Calculations on β-Ag2HgI4 (biaxial ε_∥ = +2.4%, (001) plane) with PBEsol yield a lattice strain Δd/d_0 of the (001) planes of -3.094 %.
Calculations on a sheet of NiSe (+1% biaxial strain in its plane) with LDA yield a calculated VBM–CBM gap of 0.00 eV.
Calculations on GeBi2S2Te2 (space group R3m) (pressurized to 1 GPa) with rVV10 yield a lattice constant a of 4.176 Å, a c of 39.33 Å, a crystal density of 6.792 g/cm^3, an avg. NN distance r_NN of 2.883 Å, a shortest bond length from Te to its first coordination sphere of 3.114 Å and a maximum first-shell bond length around tellurium of 3.157 Å.
Calculations on RhCo (space group P-6m2) (+2% (0001) biaxial strain, out-of-plane dimension fixed) with MS2 yield an electronic DOS in a window of about ±0.2 eV centered on the Fermi energy of 0.945 states/eV per atom, a mean magnitude of the group velocity on the Fermi surface of 3.832 10⁵ m/s, a spin polarization near E_F of -45.08 % and a maximum local spin moment of 2.137 μB.
Calculations on Pd2Au3In2Si3 (space group P2/m) with PBE (remark: doubtful: it includes the strain energy of another functional's geometry) yield a formation energy from the elements of -0.12 eV/atom.
Calculations on Heusler FeCo2In (space group Fm-3m) (+2% uniaxial strain along [111]) with PBEsol yield a net spin moment of 1.27 μ_B/atom.
Calculations on SiGe (space group Pmm2) (+2.4% (001) biaxial strain, out-of-plane dimension fixed) with PBE yield an energy relative to the unstrained structure of 12.70 meV per atom and a direction-averaged in-plane stress σ_ip (positive for tension) of 3.777 GPa.
Experiment gives ZrPtGe (Pnma) a volume of 16.91 Å³/atom (295 K, diffraction). With PET-OMat-S (machine-learned potential), we obtain for ZrPtGe (space group F-43m) a V/N of 19.9 A^3/atom.
Calculations on Rb2KFe2O4 (space group Cmcm) with r2SCAN yield a maximum local spin moment of 3.590 μB.
With SCAN, we obtain for SiGeO4 (space group Cmmm) a formation energy from the elements of -2.39 eV/atom.
Calculations on Sn2SSe (space group Pmn2_1) (biaxial ε_∥ = +1.5%, (010) plane) with HSE06 yield a calculated VBM–CBM gap of 1.24 eV.
With SCAN, we obtain for LuHf2TaO8 (space group I-4) a hole conductivity effective mass (directional harmonic mean) of 1.938 m₀.